{"compound": "SrPbPI", "space_group": "Pmm2, no. 25", "method": "PBE+D3", "remark": "without LO-TO splitting", "highest phonon wavenumber at q = 0 (without LO–TO splitting) [cm⁻¹]": 271}
{"compound": "BaSrTi2O6", "space_group": "P4/mmm, no. 123", "method": "PBEsol", "remark": "without LO-TO splitting", "highest phonon wavenumber at q = 0 (without LO–TO splitting) [cm⁻¹]": 753}
{"compound": "Al2CS", "space_group": "P3m1, no. 156", "method": "PBEsol+D3", "remark": "without LO-TO splitting", "highest phonon wavenumber at q = 0 (without LO–TO splitting) [cm⁻¹]": 736}
{"compound": "MgSiAs2", "space_group": "Pna2_1, no. 33", "method": "PET-OMat-S (machine-learned potential)", "remark": "without LO-TO splitting", "highest phonon wavenumber at q = 0 (without LO–TO splitting) [cm⁻¹]": 391}
{"compound": "ZrS2", "system": "free-standing 2D crystal, on the lattice of TiS2", "method": "PBE", "remark": "without LO-TO splitting", "highest phonon wavenumber at q = 0 (without LO–TO splitting) [cm⁻¹]": 383}
{"compound": "CoFe", "space_group": "P-6m2, no. 187", "system": "-1% biaxial strain in the (0001) plane", "method": "SevenNet-l3i5 (machine-learned potential)", "remark": "without LO-TO splitting", "highest phonon wavenumber at q = 0 (without LO–TO splitting) [cm⁻¹]": 296}
{"compound": "TaWMoS6", "system": "sheet, +2.4% biaxial strain in its plane", "method": "PBEsol", "remark": "without LO-TO splitting", "highest phonon wavenumber at q = 0 (without LO–TO splitting) [cm⁻¹]": 405}
{"compound": "WAg", "space_group": "Pm-3m, no. 221", "system": "at 8 GPa", "method": "MACE-MPA-0 (machine-learned potential)", "remark": "without LO-TO splitting", "highest phonon wavenumber at q = 0 (without LO–TO splitting) [cm⁻¹]": 169}
{"compound": "In2SSe2", "space_group": "P-6m2, no. 187", "method": "MACE-MPA-0 (machine-learned potential)", "remark": "without LO-TO splitting", "highest phonon wavenumber at q = 0 (without LO–TO splitting) [cm⁻¹]": 333}
{"compound": "wurtzite AlN", "space_group": "P63mc", "method": "PET-MAD-S 1.6 (machine-learned potential)", "remark": "without LO-TO splitting", "highest phonon wavenumber at q = 0 (without LO–TO splitting) [cm⁻¹]": 734, "measured": "AlN (F-43m): highest zone-centre phonon 646 cm⁻¹ (film, infrared spectroscopic ellipsometry)"}
{"compound": "NbMnCoAl", "space_group": "F-43m", "system": "-1.5% biaxial strain in the (001) plane", "method": "PBEsol", "remark": "without LO-TO splitting", "highest phonon wavenumber at q = 0 (without LO–TO splitting) [cm⁻¹]": 355}
{"compound": "1T-PtSe2", "space_group": "P-3m1", "method": "rev-vdW-DF2", "remark": "without LO-TO splitting", "highest phonon wavenumber at q = 0 (without LO–TO splitting) [cm⁻¹]": 218}
{"compound": "ordered Sn0.25Si0.75", "space_group": "R3m, no. 160", "system": "+3% uniaxial strain along [0001], other dimensions held", "method": "GFN1-xTB (tight binding)", "remark": "without LO-TO splitting", "highest phonon wavenumber at q = 0 (without LO–TO splitting) [cm⁻¹]": 423}
{"compound": "wurtzite GaAs", "space_group": "P63mc", "system": "+3.6% uniaxial strain along [0001]", "method": "MS2", "remark": "without LO-TO splitting", "highest phonon wavenumber at q = 0 (without LO–TO splitting) [cm⁻¹]": 270, "measured": "GaAs (P63mc): highest zone-centre phonon 267 cm⁻¹ (nanostructure, Raman scattering at room temperature)"}
{"compound": "ZrNBr", "space_group": "Pmmn", "system": "on the lattice of ZrNI", "method": "PBE+D3(BJ)", "remark": "without LO-TO splitting", "highest phonon wavenumber at q = 0 (without LO–TO splitting) [cm⁻¹]": 623}
{"compound": "AuIn5S8", "space_group": "F-43m, no. 216", "method": "PET-MAD-S 1.6 (machine-learned potential)", "remark": "without LO-TO splitting", "highest phonon wavenumber at q = 0 (without LO–TO splitting) [cm⁻¹]": 361}